Computed values

r²SCAN+rVV10 gives Li2SnS3 (space group No. 44) an energy of formation of -1.04 eV/atom. r²SCAN, with faces that a learned potential relaxed and DFT didn't gives ordered LaOBr0.5Cl0.5 (space group No. 99) a formation energy of a 5 nm particle, from slabs that a learned potential relaxed and DFT didn't of -3.282 eV per atom. PBEsol predicts that Sb in Ag at 400 °C and −1.4 GPa (remark: positive pressure is hydrostatic tension) has a solute's relaxation volume of 6.74 Å³ and an attempt frequency of 2.10 THz. HSE06 defect energies with mass action predicts that WS2 with 50% WSe2, doped with 10^19.6 cm⁻³ Nb, grown at 900 °C with anion share 0.7 has a log10 of the holes per cm³ of 18.62 and a supersaturation of -0.660 eV. r2SCAN predicts that the (20-21) surface of La2IrSi3 (space group P6/mmm) has a surface energy of 1.20 J/m2. VASP (PBEsol with hybrid band edges) gives MoTe2 doped to 10^18.5 cm⁻³ with niobium and grown at 650 °C with the anion chemical potential a fraction 0.3 of the way from the anion-poor to the anion-rich limit (remark: an upper limit) a log10 of the compensating charge per cm³ of 12. r2SCAN predicts that Ir5Ga4Sn (space group No. 107) has a net moment of 0.00 μB/atom. r2SCAN predicts that V2Au6AlC (space group No. 10) has a volume of 15.3 Å³/atom. r²SCAN+rVV10 gives pre-perovskite lead titanate (100) a surface energy of 0.73 J/m2. r²SCAN+rVV10 predicts that K3Ag3As2 (space group R-3m) has a volume of 26.9 Å³/atom. Measurements on it find a volume of 27.64 Å³/atom (diffraction). r2SCAN gives BiMn2O6 (space group No. 162) a net moment of 0.58 μB/atom. HSE06 predicts that CuAlI4 (space group No. 82) has a computed band gap of 3.84 eV. vdW-DF3-opt2 predicts that potassium metaantimonate (KSbO3) (space group No. 148) has a density of 4.47 g/cm³ and an energy above competing phases of -84 meV/atom. PET-MAD (on structures that it relaxed, not DFT) gives Ca2MgZn2 (001) (space group No. 127) a barrier to splitting gaseous NH3 by a learned potential, which relaxed the structures of 0.18 eV and a barrier to splitting adsorbed NH3 by a learned potential, which relaxed the structures of 0.83 eV. VASP (PBEsol with hybrid band edges) gives SnSe doped to 10^19.05 cm⁻³ with sodium and grown at 500 °C with the anion chemical potential a fraction 1 of the way from the anion-poor to the anion-rich limit (remark: in holes, at the solubility limit) a log10 of the doping limit per cm³ of 20.05. r2SCAN gives BaEr2O4 (space group Pnma) (remark: 4f moments left out) a net moment of 0.00 μB/atom. PBE gives Pa3Si (211) (space group No. 221) a surface energy of 1.67 J/m2. r²SCAN+rVV10 gives Zr3V2As3 (space group No. 129) a net moment of 0.00 μB/atom. r²SCAN+rVV10 predicts that BeInF3 (space group No. 62) has a volume of 14.5 Å³/atom. Our DFT code (PBEsol) predicts that Al2O3: α-Al2O3 with 1 C and 1 N added, and 1 Al and 2 O removed, structure 784e84 has an energy from the start of -0.65 eV. r²SCAN+rVV10 predicts that Pb3Mg4TiO12 (space group No. 1) has a density of 6.94 g/cm³ and an energy above competing phases of 24 meV/atom. Our DFT code (r²SCAN) gives 3C-SiC(111) with CN and SiH3 coadsorbed on its carbon face at coverages of 2/3 and 1/3, respectively an ionisation potential of 8.53 eV and an electron affinity of 6.82 eV. VASP (PBE, full mesh) predicts that the Te–In complex in a silicon layer with a thickness of 2 µm and a doping concentration of 1.2×10^15 cm^-3 has a first level above the valence edge of 0.867 eV, a last level's depth under the conduction edge of 0.287 eV and a log10 of the dark current of -20.3 A/cm². r2SCAN gives Sr3Rh8B6 (113) (space group No. 69) a work function of 3.01 eV.